DFT results

Formula & Space group & Case & Theory & Result & experimental value \\
\hline
Ti2Cr2AlN3 & P63mc & -4.5% biaxial strain in the (0001) plane, other dimensions held & optB88-vdW & electronic density of states near the Fermi level (within about 0.4 eV) 0.624 states/eV per atom & - \\
BeF$_4$Ge & Pnma, No. 62 & - & rev-vdW-DF2 & formation enthalpy -2.75 eV per atom & - \\
MgO$_5$Zn$_4$ & R3m, No. 160 & - & AM05 & calculated minimum direct energy gap 0.995 eV & Zn0.8Mg0.2O (alloy, Fm-3m): smallest direct gap = 4.73 eV (film, abstract says band gap) \\
MoS$_2$Se$_2$W & Pm, No. 6 & +3% equibiaxial strain in (001) & DFT-LDA & calculated electronic band gap 0.47 eV & MoS2Se2W (alloy, P63/mmc): optical gap = 1.74 eV (nanostructure, UV-Vis absorbance) \\
GeO$_6$Si$_2$ & C222, No. 21 & uniaxial [001] strain of +0.5% & PBE0 & calculated electronic band gap 7.40 eV & - \\
C$_4$SrZr & C2/m, No. 12 & - & RPBE & total DOS at the Fermi energy 0.270 states/eV per atom & - \\
Al$_2$NiW & Fm$\bar{3}$m, No. 225 & - & MACE-MPA-0 (machine-learned potential) & arithmetic mean of the Voigt and Reuss shear moduli 41.04 GPa; VRH Young's modulus 114.7 GPa; c$_{11}$ 215.7 GPa; c$_{12}$ 169.8 GPa; c$_{44}$ 60.53 GPa; VRH Poisson's ratio 0.397 & - \\
Al$_4$Pt$_2$W$_3$ & C222, No. 21 & - & TPSS & electronic density of states near the Fermi level (within about 0.2 eV) 0.706 states/eV per atom & - \\